Calculated properties

- MgZnHfO<sub>4</sub> (Imma): WC (remark: doubtful: it includes the strain energy of another functional's geometry) formation enthalpy -2.8 eV per atom
- Sc<sub>3</sub>In<sub>2</sub>N<sub>5</sub> (Immm), +3% equibiaxial strain in (100): PBEsol (remark: doubtful) direction-averaged optical dielectric constant 10.39, mean long-wavelength refractive index 3.224
- BaSrCdLaTe<sub>4</sub> (P2/m): PBEsol electronic density of states near the Fermi level (within about 0.2 eV) 0.529 states/eV per atom, G<sub>VRH</sub> 17.56 GPa, Hill-averaged Young's modulus 45.59 GPa, isotropic Poisson ratio (VRH) 0.298, v<sub>L</sub> (polycrystal) 3.208 km/s, v<sub>t</sub> (polycrystal) 1.721 km/s
- RuPt<sub>4</sub>NiAl<sub>4</sub> (Amm2): r2SCAN total magnetic moment per atom 0.1 μ_B/atom
- Au2NiIn (I4/mmm): PBEsol (remark: without LO-TO splitting) top zone-centre optical mode 175 1/cm
- UBi (Fm-3m): PBEsol total magnetic moment per atom 1.4 μ_B/atom
- Ca2Co2CuO5 (Amm2): r2SCAN total magnetic moment per atom 0.5 μ_B/atom
- MgHgZn<sub>3</sub>S<sub>5</sub> (Imm2), constrained to the MgHgZn<sub>3</sub>Se<sub>5</sub> lattice: rSCAN harmonic mean of the directional hole effective masses 0.477 m_e
- ScSiTe<sub>3</sub> (P-31m): SCAN+rVV10 mean atomic volume 31 Å3/atom
- ReFe<sub>2</sub>Al (F-43m): SCAN (remark: doubtful) formation enthalpy -0.1 eV per atom
- Au<sub>2</sub>ClF<sub>3</sub> (C2), +3.6% [001]/[010] shear strain: HSE06+D3(BJ) theoretical energy band gap 0.5 eV
- SrV<sub>2</sub>O<sub>4</sub> (Cmcm), constrained to the CaV<sub>2</sub>O<sub>4</sub> lattice: r2SCAN electronic density of states near the Fermi level (within about 0.4 eV) 0.455 states/eV per atom, G<sub>VRH</sub> 138.2 GPa, Hill-averaged Young's modulus 353.2 GPa, isotropic Poisson ratio (VRH) 0.277, v<sub>L</sub> (polycrystal) 8.658 km/s, v<sub>t</sub> (polycrystal) 4.805 km/s
- Na<sub>6</sub>CrFeSi<sub>2</sub>C<sub>2</sub>O<sub>14</sub> (Pm): HSE06 (remark: not the ground state) lattice parameter along the a axis 5.215 Å, lattice constant b 6.552 Å, unit cell dimension c 8.832 Å, ρ 3.028 g/cm3, ⟨d<sub>NN</sub>⟩ 1.693 Å, angle β between the conventional lattice vectors a and c 91.65 degrees
- OsHBr<sub>2</sub>Cl<sub>4</sub> (C2/m): rev-vdW-DF2 total magnetic moment per atom 0.4 μ_B/atom
- YAlO<sub>2</sub>S (P4mm): SevenNet-l3i5 (machine-learned potential) compression modulus 114 GPa
- Fe<sub>2</sub>AlB<sub>2</sub> MAB phase: PBEsol total magnetic moment per atom 0.5 μ_B/atom [experiment: saturation moment per atom = 0.5 μB (orthorhombic AlFe2B2 type, powder, SQUID magnetometry)]
- Ta2NbGe2 (P4/mbm): r2SCAN+SOC electronic density of states near the Fermi level (within about 0.2 eV) 0.573 states/eV per atom
- UIrAl (P-62m): r2SCAN total magnetic moment per atom 0.7 μ_B/atom [experiment: net moment = 0.32 μB/atom (at a low temperature, by magnetisation measurements, on a single crystal)]
- C4H12F4O2Se2Pb2 (P-1), at 4.5 GPa: HSE06 (remark: doubtful) CBM effective mass 0.84 m_e
- Fe3Sn2 (R-3m), at 4.5 GPa: PBEsol lattice parameter along the a axis 5.196 Å, unit cell dimension c 19.11 Å, ρ 9.029 g/cm3, ⟨d<sub>NN</sub>⟩ 2.539 Å, min. Fe–1NN distance 2.480 Å, longest center-to-vertex distance in the Fe coordination polyhedron 2.730 Å [experiment: Fe3Sn2 (rhombohedral, R-3m) at ambient pressure: a = 5.344, c = 19.845 Å]
- MnCu4Al5 (P4/mmm): r2SCAN total magnetic moment per atom 0.2 μ_B/atom
- C18H12P4 (P-1), at 2 GPa: HSE06+D3 lattice parameter along the a axis 5.278 Å, lattice constant b 7.427 Å, unit cell dimension c 10.01 Å, ρ 1.545 g/cm3, ⟨d<sub>NN</sub>⟩ 1.199 Å, min. C–1NN distance 1.079 Å
- HfMo2Si3C6 (P3m1): PET-OMat-S (machine-learned potential) formation enthalpy 0.1 eV per atom
- C<sub>18</sub>H<sub>12</sub>N<sub>4</sub> (P-1), under an applied pressure of 1 GPa: r2SCAN+D3(BJ)-ATM (remark: doubtful) harmonic mean of the directional hole effective masses 0.643 m_e
- SrTiNiAs<sub>2</sub> (I-4m2), constrained to the SrVNiAs<sub>2</sub> lattice: rMS-RPBEl electronic density of states near the Fermi level (within about 0.2 eV) 0.186 states/eV per atom
- alpha-NbO<sub>2</sub> (I4<sub>1</sub>/a), +1.2% [001]/[110] shear strain: HSE06 theoretical E<sub>g</sub>^dir 1.602 eV, strain energy E<sub>s</sub> 0.505 meV per atom, stress in shear 1.127 GPa
- MnAuNiAl (Pmmm), constrained to the MnRhNiAl lattice: LDA orbital moment m<sub>orb</sub> of the most strongly magnetic element 0.012 μ_B
- Ta<sub>5</sub>C<sub>3</sub>P<sub>2</sub> (R-3m): MS-PBEl theoretical energy band gap 0.0 eV
- Cr<sub>2</sub>FeNi<sub>3</sub> (P4/mmm): PBEsol+DMFT theoretical energy band gap 0.0 eV
- Ti2S (P63/mmc): HSE06 mean atomic volume 16 Å3/atom [experiment: Ti2S (Pnnm): volume = 14.72 Å³/atom (diffraction)]
- W<sub>2</sub>Ru<sub>5</sub>Ni (Amm2): PET-OMat-S (machine-learned potential) lowest zone-centre optic mode frequency (negative when imaginary) 91.36 1/cm
- InMnOSe (P4/nmm): PBEsol total magnetic moment per atom 0.9 μ_B/atom